DFT results

Within DFT-PBEsol, TiMn2Al (P4/mmm) is found to have a density of states within about 0.2 eV of the Fermi level of 0.600 states/eV per atom, a mean Fermi velocity of 2.299 10⁵ m/s, a spin polarisation near the Fermi level of -59.30 %, a largest spin moment on one atom of 1.733 μB, a magnetocrystalline anisotropy (positive for an easy axis) of 0.112 meV/atom and a magnetocrystalline anisotropy per volume (positive for an easy axis) of 1.405 MJ/m³.
ZrTi2V6 (C2/m) (at 15 GPa) was studied in BLYP, where its density of states within about 0.2 eV of the Fermi level equals 1.494 states/eV per atom.
Within OFR2, MnCo7 (I4/mmm) is found to have a calculated band gap of 0.00 eV.
hexachlorobenzene (C6Cl6) was studied in r2SCANh, where its calculated smallest direct gap equals 4.411 eV.
Y2TaMoCSi2 (Cm) was studied in PET-OMat-S (machine-learned potential), where its bulk modulus equals 137 GPa.
Ti2ZrCo3 (P4/mmm) (lattice parameters set to Hf2ZrCo3 values) was studied in DFT (LDA), where its density of states within about 0.2 eV of the Fermi level equals 1.303 states/eV per atom and its largest spin moment on one atom equals 0.000 μB.
TlCrIO6 (C2) (120° spin spiral) was studied in DFT-HSE06 (remark: doubtful), where its calculated band gap equals 1.50 eV.
InGa4AlP6 (Pmm2) was studied in WC (remark: doubtful), where its mean electron effective mass equals 0.32 m_e.
In2GaBN4 (I-42m) was studied in DFT-HSE06, where its calculated band gap equals 1.72 eV.
ordered Ba0.5Sr0.5SbO3 (Cm) was studied in LAK, where its onset of strong absorption (10 per μm) equals 2.314 eV, its reflectance at 589 nm equals 23.55 %, its refractive index at 589 nm equals 2.886, its extinction coefficient at 589 nm equals 0.018, its refractive index at 193 nm equals 2.247 and its extinction coefficient at 193 nm equals 0.612.
Within DFT-r2SCAN, FeNi5 (P-62m) is found to have a volume of 10.7 Å³/atom.
Ga2Te5 (digallium pentatelluride) (I4/m) (ε_[100] = +1%, uniaxial) was studied in DFT-r2SCAN (remark: doubtful), where its mean electron effective mass equals 0.21 m_e.
Experimentally, ZnSiN2 (Pna21) has a = 5.246, b = 6.28, c = 5.022 Å (powder XRD, on the paper's own axes). orthorhombic ZnSiN2 (Pna21) was studied in DFT-HSE06, where its lattice constant a equals 5.240 Å, its lattice constant b equals 6.269 Å, its lattice constant c equals 5.022 Å, its density equals 4.891 g/cm³ and its mean distance to the nearest neighbour equals 1.812 Å.
Measurements on Ge0.2Si0.8 (alloy, Fd-3m) find a Poisson's ratio of 0.235 (polycrystal, n-type, ball milled and hot pressed) and a nanoindentation hardness of 13.7 GPa (polycrystal, n-type, ball milled, spark plasma sintered). ordered Ge0.2Si0.8 (I41/amd) was studied in PET-MAD-S 1.6 (machine-learned potential), where its elastic constant C44 equals 65.46 GPa, its Poisson's ratio (Hill average) equals 0.239, its Vickers hardness (empirical estimate) equals 8.010 GPa, its longitudinal speed of sound in a polycrystal equals 7.209 km/s, its transverse speed of sound in a polycrystal equals 4.222 km/s and its elastic Debye temperature equals 508.0 K.
Within DFT-r2SCAN, SrMgS2 (Pmmn) is found to have a mean electron effective mass of 0.48 m_e.
CaGe2P2 (R-3m) (+1.6% biaxial strain in the (0001) plane) was studied in DFT-PBEsol, where its calculated band gap equals 0.00 eV.
Rb4F3Br (Pmmm) was studied in DFT-PBEsol, where its volume equals 27.2 Å³/atom.
Within DFT (LDA), V5Se2 (I4/mmm) (remark: doubtful: it includes the strain energy of another functional's geometry) is found to have a formation energy of -0.39 eV/atom.
Within PET-OMat-S (machine-learned potential), Co2PtNi (P4/mmm) (-1.6% biaxial strain in the (001) plane) is found to have an energy relative to the unstrained cell of 6.173 meV/atom and a mean in-plane stress, positive in tension of -5.282 GPa.
Al2Se3 (aluminum selenide) (I41md) was studied in DFT-HSE06, where its elastic constant C33 equals 45.93 GPa, its elastic constant C44 equals 19.28 GPa, its Poisson's ratio (Hill average) equals 0.240, its longitudinal speed of sound in a polycrystal equals 3.823 km/s, its transverse speed of sound in a polycrystal equals 2.234 km/s and its elastic Debye temperature equals 243.3 K.
Zr6CrAs2 (P-62m) (at 20 GPa) was studied in DFT-PBEsol, where its calculated band gap equals 0.00 eV.
Sn2Pb3Se3Te2 (R-3m) was studied in DFT-HSE06, where its calculated smallest direct gap equals 0.478 eV.
Within DFT-PBEsol, TlCdCrBr6 (P312) is found to have a formation energy of -0.92 eV/atom.
Pt4Ni3Sn (I4/mmm) (spins ferromagnetic) was studied in DFT-PBEsol, where its net magnetic moment equals 0.23 μB/atom.
MgIr2N6 (Cmmm) was studied in DFT (LDA), where its density of states within about 0.4 eV of the Fermi level equals 0.561 states/eV per atom.
Within DFT-HSE06, NbW2Pt2Al4 (C222) (at 2 GPa) is found to have a calculated band gap of 0.00 eV.
Within B3PW91, RbAg2TlSe2 (C2/m) is found to have a calculated band gap of 1.46 eV.
P4Te3 (R-3m) was studied in rev-vdW-DF2, where its density of states within about 0.4 eV of the Fermi level equals 0.263 states/eV per atom.
Within HSEsol, In2TeSe (P-6m2) is found to have a calculated band gap of 0.59 eV.
PbCd2SeTe2 (P3m1) (at 0.5 GPa) was studied in SCAN+rVV10, where its hole mass (harmonic mean over directions) equals 0.322 m_e.
Within DFT-HSE06, TaPt4S6Se4 (P3m1) (remark: doubtful: it includes the strain energy of another functional's geometry) is found to have a formation energy of -0.54 eV/atom.
Within DFT-HSE06, Rb3CoH6 (Fm-3m) is found to have a lowest optical phonon at the zone centre (negative if imaginary) of 78.59 cm⁻¹.